First-principles data

When α-VIr is calculated with SevenNet-l3i5 (machine-learned potential) (remark: doubtful: it relaxed to a cell whose proportions differ from the given one's by over 8%), the volume is 13.9 Å³ per atom. In the lab, it shows a volume of 13.67 Å³/atom (diffraction).
We ran GGA-PBEsol on orthorhombic BaSrMgP2 in Cmc2_1 and found that its mean electron mass is 0.35 electron masses.
When tetragonal KBaAgVSe4 in I-4 is calculated with HSE, the net moment is 0.12 μB per atom.
We ran GGA-PBEsol on orthorhombic AlBNP in Pmc2_1 (biaxial ε∥ = -1.5%, (100) plane) and found that its energy relative to the unstrained cell is 6.212 meV/atom and its mean in-plane stress, positive in tension is -5.698 GPa.
When cubic Nb4Rh4Bi3Sb in P-43m is calculated with PET-OMat-S (machine-learned potential), the bulk modulus is 123 GPa.
We ran HSE on hexagonal AgCuV2O4 in P-6m2 (remark: doubtful: it relaxed to a cell whose proportions differ from the given one's by over 8%) and found that its energy of formation is -1.88 eV per atom.
We ran r²SCAN on orthorhombic ZnCdI4 in P222_1 and found that its density is 4.596 g/cm³, its mean distance to the nearest neighbour is 2.691 Å, its lattice constant a is 6.448 Å, its lattice constant b is 11.99 Å, its lattice constant c is 6.407 Å and its mean distance from the I site to its 2 nearest neighbours is 2.722 Å.
When tetragonal CoRhSi4 in P4/mmm is calculated with r²SCAN (remark: doubtful: the cell and its end members may not have kept one structure), the energy of mixing from CoSi2 and RhSi2 in the Fm-3m structure is -8.674 meV/atom.
We ran HSE on HfS in P63/mmc and found that its density of states within about 0.2 eV of the Fermi level is 0.276 states/eV per atom and its mean Fermi velocity is 5.132 10⁵ m/s.
When orthorhombic Sc2PtCuAl4 in Amm2 is calculated with r2SCAN+SOC, the energy of formation is -0.78 eV per atom.
We ran r²SCAN on CdMgO2 in P63/mmc and found that its energy of formation is -1.35 eV per atom.
We ran Stillinger-Weber (force field) on monoclinic Cd3HgSTe3 in Pm and found that its lowest optical phonon at the zone centre (negative if imaginary) is 47.17 cm⁻¹.